SnZnCu2O4 in P-3m1, trigonal, under an applied pressure of 2 GPa by SevenNet-l3i5 (machine-learned potential) -> V/N 13.4 Å^3/atom
AlTaO4 in Cmc21 by PBEsol -> V/N 11.9 Å^3/atom [expt.: AlTaO4 (C2/m): volume = 11.73 Å³/atom (diffraction)]
MgB2Br8 in P-3m1, trigonal, under an applied pressure of 2 GPa by PET-OMat-S+D3(BJ) (machine-learned potential) -> V/N 24.6 Å^3/atom
AlBiO3 in R3m, rhombohedral, under biaxial strain of -1% in the (0001) plane by PBE -> V/N 11.3 Å^3/atom
rock-salt CsH in Fm-3m by PBEsol -> V/N 30.5 Å^3/atom [expt.: volume = 32.40 Å³/atom (diffraction)]
FePt in R-3m by PBEsol -> V/N 13.5 Å^3/atom [expt.: FePt (P4/mmm): volume = 13.80 Å³/atom (diffraction)]
GaPO4 in I-4, +2.4% uniaxial strain along [110] by PBEsol -> V/N 15.3 Å^3/atom [expt.: unstrained GaPO4 (P3121): volume = 12.60 Å³/atom (173 K, diffraction)]
GaScCu2O4 in Imm2, orthorhombic by PBEsol -> V/N 11.8 Å^3/atom